First-principles data

According to DFT (PBE), TbRh2Si2 [I4/mmm, no. 139] has an atomic volume of 16.5 Å³ per atom. As measured, it has a volume of 16.22 Å³/atom (diffraction).
According to DFT (PBE), SrNi2In3 [P6/mmm] has an atomic volume of 21.8 Å³ per atom.